Computed values

trigonal TiSnPtSe₆ (P3m1), +3.6% biaxial strain in the (0001) plane by SCAN+rVV10 → mean atomic volume 24.0 Å^3/atom
monoclinic YCs₂BiSeS₃ (Pm) by r2SCAN+rVV10 → calculated min. direct gap 2.563 eV
monoclinic hafnium trisulfide (HfS₃) (P2₁/m), +4.5% uniaxial strain along [010], other dimensions held by rVV10 → E(ε) − E(0) 18.61 meV/atom, tension-positive uniaxial stress 6.050 GPa
monoclinic W₂Se₂STe (Cm) by SCAN (remark: doubtful: it includes the strain energy of another functional's geometry) → ΔH_f -0.45 eV/atom
MgCdSn2P4 (I-4) by DFT-r2SCAN → hole effective mass m_h* harmonically averaged over directions 0.266 m₀, frequency of the highest optical mode at Γ in the computed cell 362.8 1/cm, alloy formation enthalpy from the I4̄2d parent compounds CdSnP₂ and MgSnP₂ -0.684 meV/atom
MgCdO2 (I-42d), at 12 GPa by DFT-r2SCAN → a-axis lattice constant 5.278 Å, lattice parameter c 6.727 Å, D_calc 5.980 g/cm3, mean distance to the closest neighbouring atom 1.989 Å, mean distance d_avg of the 4 nearest atoms from the Mg site 1.926 Å
rhombohedral Na₃MoO₃F₃ (R3), -3% biaxial strain in the (0001) plane by DFT-r2SCAN → strain along the (0001) plane normal 2.911 %
trigonal silicon phosphide (SiP) (P3̄m1), +1% biaxial strain in the (0001) plane by PET-OMat-S+D3(BJ) (machine-learned potential) → mean atomic volume 19.4 Å^3/atom [observed: unstrained SiP (Cmc21): volume 20.64 Å³/atom (293 K, diffraction)]
beta-TaNO (P21/c) by DFT-HSE06 → calculated min. direct gap 3.379 eV [observed: smallest direct gap 2.67 eV (powder, optical)]
tetragonal CaPdZnGa₂ (I4̄m2) by PBEsol+DMFT → largest local d moment surviving at long times in the paramagnet 0.006 Bohr magnetons, maximum instantaneous local moment of a d shell 0.670 Bohr magnetons, mass enhancement m*/m 1.004
orthorhombic Y₂Co₂In (Immm) by DFT-HSE06 (remark: doubtful: the run may have ended in a false, metastable or unconverged electronic or spin state) → lowest optical phonon frequency at Γ (imaginary shown as negative) -361.9 1/cm
CaMg3H4N4 (P2) by DFT-PBEsol → compression modulus 70 GPa